First-principles data

[DFT-LDA] Sc2In2S (R-3m, no. 166) (remark: without LO-TO splitting): highest-frequency Γ mode without LO–TO splitting = 391 cm-1
[GGA-PBEsol] Cr7Ge (Pm-3), -1% biaxial strain in the (001) plane (remark: without LO-TO splitting): highest-frequency Γ mode without LO–TO splitting = 341 cm-1
[r2SCAN meta-GGA] Sc2S (P-3m1, no. 164), +3.6% [1-100] uniaxial strain, lateral dimensions fixed (remark: without LO-TO splitting): highest-frequency Γ mode without LO–TO splitting = 326 cm-1
[SevenNet-0 (machine-learned potential)] Zr2N2Te (P6_3/mmc, no. 194), at 15 GPa (remark: without LO-TO splitting): highest-frequency Γ mode without LO–TO splitting = 521 cm-1
[r2SCAN meta-GGA] Sr2SnSe3 (P-3m1, no. 164) (remark: without LO-TO splitting): highest-frequency Γ mode without LO–TO splitting = 182 cm-1
[GGA-PBEsol] YSF (Pnma, no. 62), -1% biaxial strain parallel to (001) (remark: without LO-TO splitting): highest-frequency Γ mode without LO–TO splitting = 448 cm-1
[r2SCAN meta-GGA] Ge5S2Se3 (I4/mmm) (remark: without LO-TO splitting): highest-frequency Γ mode without LO–TO splitting = 226 cm-1
[PET-OMAD-S (machine-learned potential)] YSi2NbO8 (I-4m2) (remark: without LO-TO splitting): highest-frequency Γ mode without LO–TO splitting = 1039 cm-1
[HSE06 hybrid DFT] CsCl-type KH, +1.2% biaxial strain parallel to (001) (remark: without LO-TO splitting): highest-frequency Γ mode without LO–TO splitting = 372 cm-1
[GGA-PBEsol] Ta2TiNb3 (R-3m, no. 166), lattice parameters set to Ta2Nb3V values (remark: without LO-TO splitting): highest-frequency Γ mode without LO–TO splitting = 385 cm-1
[PET-OMAD-S (machine-learned potential)] HfSnO4 (P2/c, no. 13) (remark: without LO-TO splitting): highest-frequency Γ mode without LO–TO splitting = 752 cm-1
[r2SCAN meta-GGA] BaLaZn2Si2 (P-3m1), +2% biaxial strain in the (0001) plane, other dimensions held (remark: without LO-TO splitting): highest-frequency Γ mode without LO–TO splitting = 273 cm-1
[GGA-PBEsol] HfZr2CN2 (Imm2, no. 44) (remark: without LO-TO splitting): highest-frequency Γ mode without LO–TO splitting = 596 cm-1
[GGA-PBEsol] HfSn2C3 (P3m1, no. 156) (remark: without LO-TO splitting): highest-frequency Γ mode without LO–TO splitting = 663 cm-1
[GGA-PBEsol] Ta2HfW5 (P-4m2) (remark: without LO-TO splitting): highest-frequency Γ mode without LO–TO splitting = 201 cm-1
[r2SCAN meta-GGA] GeSi6C (R3m, no. 160), at 10 GPa (remark: without LO-TO splitting): highest-frequency Γ mode without LO–TO splitting = 795 cm-1
[PET-MAD-S 1.6 (machine-learned potential)] Pb5SnTe6 (P-3m1, no. 164) (remark: without LO-TO splitting): highest-frequency Γ mode without LO–TO splitting = 129 cm-1
[rVV10] Sr2SnI6 (C2/m, no. 12), -1.5% biaxial strain parallel to (001) (remark: without LO-TO splitting): highest-frequency Γ mode without LO–TO splitting = 145 cm-1
[r2SCAN+D3(BJ)] CIN (R3m), at 3 GPa (remark: without LO-TO splitting): highest-frequency Γ mode without LO–TO splitting = 2224 cm-1 [observed: CIN (R3m) at ambient pressure: highest zone-centre phonon 2172 cm⁻¹ (78 K, Raman)]
[HSE06 hybrid DFT] VP (I4_1md, no. 109) (remark: without LO-TO splitting): highest-frequency Γ mode without LO–TO splitting = 427 cm-1
[GGA-PBEsol] FeRhPt4 (Amm2, no. 38), lattice parameters set to FeRhNi4 values (remark: without LO-TO splitting): highest-frequency Γ mode without LO–TO splitting = 378 cm-1
[rVV10] SnSTe (C2/m, no. 12), -0.8% biaxial strain parallel to (100) (remark: without LO-TO splitting): highest-frequency Γ mode without LO–TO splitting = 260 cm-1
[GGA-PBEsol] CuPN2 (I-42d), -3.6% uniaxial strain along [001], other dimensions held (remark: without LO-TO splitting): highest-frequency Γ mode without LO–TO splitting = 1020 cm-1
[GGA-PBEsol] ordered Hf0.5Ti0.5SnC2 (P3m1, no. 156), -1% biaxial strain parallel to (11-20) (remark: without LO-TO splitting): highest-frequency Γ mode without LO–TO splitting = 738 cm-1
[HSE06 hybrid DFT] Nb5Mo (Cmmm, no. 65) (remark: doubtful: it relaxed to a cell whose proportions differ from the given one's by over 8%; without LO-TO splitting): highest-frequency Γ mode without LO–TO splitting = 245 cm-1
[DFT-LDA] ordered Ba0.5Ca0.5F2 (I4_1/amd, no. 141) (remark: without LO-TO splitting): highest-frequency Γ mode without LO–TO splitting = 387 cm-1
[r2SCAN meta-GGA] KLa2FeO6 (R-3, no. 148) (remark: without LO-TO splitting): highest-frequency Γ mode without LO–TO splitting = 659 cm-1
[r2SCAN meta-GGA] Sr2FeO2F2 (I4/mmm), -1.2% uniaxial strain along [110] (remark: without LO-TO splitting): highest-frequency Γ mode without LO–TO splitting = 499 cm-1
[MACE-MPA-0 (machine-learned potential)] CsNa2Bi (Pmmn), -1.5% uniaxial strain along [010], other dimensions held (remark: without LO-TO splitting): highest-frequency Γ mode without LO–TO splitting = 171 cm-1
[GGA-PBEsol] BAl2N3 (Cmc2_1, no. 36) (remark: without LO-TO splitting): highest-frequency Γ mode without LO–TO splitting = 911 cm-1
[PET-OMAD-S (machine-learned potential)] TaZr2CN2 (I4mm) (remark: without LO-TO splitting): highest-frequency Γ mode without LO–TO splitting = 626 cm-1
[PET-MAD-S 1.6+D3(BJ) (machine-learned potential)] Bi2OS2 (P4/nmm), +3% biaxial strain in the (001) plane (remark: without LO-TO splitting): highest-frequency Γ mode without LO–TO splitting = 455 cm-1